First-principles data

According to GW (G0W0@PBE), Si2CO6 in C2 has a theoretical band gap of 9.39 eV.

At the PET-OMat-S (machine-learned potential) level, HfV3O8 in Immm shows a G_H of 105.3 GPa, a modulus of elasticity (Hill average) of 272.0 GPa, a ν_VRH of 0.291, a longitudinal sound speed in the polycrystalline material of 7.842 km s⁻¹, a polycrystalline transverse sound velocity of 4.254 km s⁻¹ and a θ_D from elastic constants of 637.0 K.

According to DFT (r2SCAN), 2H-silver indium oxide (remark: doubtful: it includes the strain energy of another functional's geometry) has an E_form of -1.27 eV per atom.

At the HSE03 level, YCrAsS in P4/nmm shows a maximum spin magnetic moment on a single atom of 3.295 μ_B.

According to PBE+D3(BJ), tetradymite-type Sb2SeTe2 (-1.6% biaxial strain parallel to (0001)) has a lattice parameter a of 4.120 Å, a c of 29.83 Å, a volumetric mass density of 6.564 g/cm^3, an average distance from each atom to its closest neighbor of 2.971 Å, a shortest Se–neighbor distance in the first coordination shell of 2.979 Å and a longest Se–neighbour distance in the first coordination sphere of 2.979 Å. In the lab, unstrained Sb2SeTe2 (rhombohedral tetradymite, R-3m) shows a = 4.178, c = 29.896 Å (300 K, hexagonal setting, powder XRD).

At the DFT-PBE level, CaIrO3 (calcium iridate) in Cmcm (+0.8% biaxial strain parallel to (001)) shows a density of electronic states g(E) within roughly 0.2 eV on either side of the Fermi level of 0.675 states/eV per atom and a maximum spin magnetic moment on a single atom of 0.000 μ_B.

According to PBE+D3+SOC, t-selenium (remark: doubtful: it relaxed to a cell whose proportions differ from the given one's by over 8%; without LO-TO splitting) has a highest-frequency Γ mode without LO–TO splitting of 204 1/cm. Measurements on it find a highest zone-centre phonon of 237 cm⁻¹ (trigonal, A1 Raman).

According to PBE+D3(BJ), diaspore (HAlO2) in Pnma has an E_form of -2.38 eV per atom. Experimentally, it has a formation enthalpy of -1000 kJ/mol (α, orthorhombic, 298.15 K).